Formula & Space group & System & experiment & Functional & Remark & Intrinsic resistivity at 300 K [uOhm cm] \\
\hline
HfOs & Pm-3m & - & - & r2SCAN & - & 4.2 \\
fluorite-type LaH₂ & Fm-3m & -1.5% (001) biaxial strain, out-of-plane dimension fixed & unstrained LaH2 (Fm-3m): resistivity 30 μΩ cm (295 K) & PBEsol & - & 15.5 \\
fluorite-type PtAl₂ & Fm-3m & (110) plane strained biaxially by +3% & - & PBEsol & - & 7.7 \\
LuAuGe & P63mc & at 8 GPa & LuAuGe (P63mc) at ambient pressure: resistivity 90 μΩ cm (polycrystal, 300 K) & PBEsol & doubtful & 56.3 \\
hcp Ag & P63/mmc & +3% uniaxial strain along [1-100] & unstrained Ag (Fm-3m): resistivity 1.59 μΩ cm (DC) & PBEsol & - & 2.0 \\
HfNbSi & P3m1 & on the lattice of HfMoSi & - & r2SCAN & - & 23.7 \\
MoRu3 & P-6m2 & - & - & PBEsol & - & 15.9 \\
TiN & - & - & resistivity 25 μΩ cm (bulk) & r2SCAN & - & 16.9 \\